Calculated properties

We ran r2SCAN+rVV10 on LiCuO in P42/ncm, tetragonal and found that its mean atomic volume is 10 Å3/atom. Experiment gives LiCuO (I4/mmm) a volume of 11.50 Å³/atom (diffraction). We ran r2SCAN on LaScS3 in Pnma and found that its mean atomic volume is 23 Å3/atom. When Sr2Pt2InH2 in C2/c, monoclinic (NSP calculation) is calculated with r2SCAN, the ρ is 7.34 g/cm^3, the E_coh is 3.93 eV atom⁻¹ and the DOS(E_F) is 0.22 per eV per atom. We ran r2SCAN on BaMnAs2 in Cmcm and found that its mean atomic volume is 25 Å3/atom. We ran r2SCAN on Ba2MgF6 in Fm-3m, cubic and found that its magnetic moment per atom is 0.0 Bohr magnetons per atom. We ran r2SCAN on HgUO4 in Cmmm, orthorhombic and found that its computed smallest direct band-gap energy E_g,dir is 2.06 eV. We ran r2SCAN on Lu3Zn4 in I4/mmm, tetragonal and found that its shear modulus is 43 GPa and its tensile modulus is 107 GPa. We ran PBEsol on Rb2SmScTe4 in R-3m, rhombohedral and found that its E_f is -1.3 eV atom⁻¹. We ran r2SCAN+rVV10 on Rb2ScInCl6 in Fm-3m, cubic and found that its ρ is 2.84 g/cm^3, its formation energy with respect to competing phases is 72 meV/atom and its E_coh is 3.76 eV atom⁻¹. When BaSrRu2O6 in P4/mmm, tetragonal is calculated with r2SCAN, the E_f is -2.0 eV atom⁻¹. We ran r2SCAN on LaMnNi4 in Cmmm, orthorhombic and found that its mean atomic volume is 15 Å3/atom. When Sr2EuSnS4 in P4/mmm is calculated with r2SCAN, the maximum local magnetic moment is 6.82 μ_B, the net magnetization is 0.00 T and the ferromagnetic stabilization energy relative to the lowest competing magnetic order is -3 meV per magnetic atom. We ran r2SCAN on RbZn2PS in I4mm, tetragonal and found that its computed E_g is 2.1 eV. When AgScSe2 in R3m, rhombohedral is calculated with HSE06, the computed smallest direct band-gap energy E_g,dir is 2.44 eV. When CsTl2InF6 in R3, rhombohedral is calculated with PBE0, the magnetic moment per atom is 0.0 Bohr magnetons per atom. When Li2GeWO6 in Pnn2, orthorhombic is calculated with r2SCAN, the E_f is -2.2 eV atom⁻¹. We ran an optimally tuned hybrid (PBE-based, with a spin-orbit correction) on Ba2IF3 in P-3m1, trigonal and found that its computed smallest vertical gap minus fundamental gap at the optimally tuned hybrid level is 0.00 eV. We ran r2SCAN+rVV10 on Ba2CaI3Br3 in P3, trigonal and found that its ρ is 4.91 g/cm^3 and its E_coh is 3.94 eV atom⁻¹. When Mn3Rh3GaSi2 in P-62m, hexagonal is calculated with PBE, the ρ is 7.75 g/cm^3, the formation energy with respect to competing phases is 112 meV/atom, the E_coh is 4.95 eV atom⁻¹ and the DOS(E_F) is 0.47 per eV per atom. When DyMg3 in P63/mmc, hexagonal is calculated with PBE (remark: 4f moments left out), the magnetic moment per atom is 0.0 Bohr magnetons per atom. When ErSF in P4/nmm, tetragonal is calculated with PBE, the ρ is 7.58 g/cm^3 and the formation energy with respect to competing phases is 14 meV/atom. In the lab, ErSF (P4/nmm) shows a density of 7.63 g/cm³ (tetragonal PbFCl type, X-ray density). When YMnSi in P4/nmm, tetragonal is calculated with r2SCAN+rVV10, the mean atomic volume is 19 Å3/atom. When NaSbTe2 in R-3m, rhombohedral is calculated with r2SCANh, the E_f is -0.5 eV atom⁻¹. When thallium cobalt trichloride (TlCoCl3) in R-3c, rhombohedral is calculated with HSE06, the computed E_g is 4.0 eV. When MgFeTi2O6 in R3, rhombohedral is calculated with PBE, the E_f is -2.6 eV atom⁻¹. We ran HSE06 on Sr2CrRuO6 in I4/m and found that its HSE06 band gap is 1.96 eV. We ran r2SCAN on Li4Ge in I4/m and found that its E_f is -0.3 eV atom⁻¹. We ran HSE06 on Rb3SbSe4 in I-43m and found that its computed smallest direct band-gap energy E_g,dir is 2.57 eV. We ran r2SCAN on Tl2Ca2O5 in Cmcm, orthorhombic and found that its mean atomic volume is 14 Å3/atom. We ran r2SCAN on W5BP2 in I4/mcm and found that its E_f is -0.1 eV atom⁻¹. We ran HSE06 on TaTcTe4 in Pmmn and found that its computed smallest direct band-gap energy E_g,dir is 1.20 eV. When NaLaOsH6 in F-43m, cubic is calculated with r2SCAN, the computed E_g is 2.9 eV.